formula  space group  expt.  theory  atomic volume [Å3/atom]
C20H14F4I2N2O4  P-1  volume = 12.37 Å³/atom (173 K, diffraction)  r²SCAN+rVV10  11.4
monoclinic PuOF2  C2/c  -  r2SCAN meta-GGA  16.2
monoclinic CeTl2Sb2Se6  C2/m  -  r²SCAN+rVV10  30.7
tetragonal Rh2MgY3  P4/mmm  -  r2SCAN meta-GGA  22.6
monoclinic CaMgB6O8(OH)6·3H2O  P2/c  volume = 8.54 Å³/atom (diffraction)  r2SCAN meta-GGA  8.5
orthorhombic TiInCs2Cl6  Immm  -  r²SCAN+U+rVV10  31.2
Sr2MgZn2Sn2(PO4)4  P1  -  r2SCAN meta-GGA  14.8
triclinic Mn4Co2CaO12  P1  -  r²SCAN+U+rVV10  10.8
orthorhombic iodine heptafluoride (IF7)  Aea2  -  r²SCAN+rVV10  13.8
orthorhombic WBa3N4  Pnma  -  r2SCAN meta-GGA  19.9
cubic RhKRb2H6  Fm-3m  -  r2SCAN meta-GGA  15.6
Na3LiCuTeO6  C2  -  r2SCAN meta-GGA  10.9
tetragonal RhNi2Zr5  I4/mcm  -  r2SCAN meta-GGA  18.6
rhombohedral FrBrCl2  R-3m  -  r²SCAN+rVV10  33.1
cubic GaMn5S8  F-43m  -  r2SCAN meta-GGA  18.9
triclinic C30H30CoN4O10  P-1  -  r²SCAN+rVV10  9.2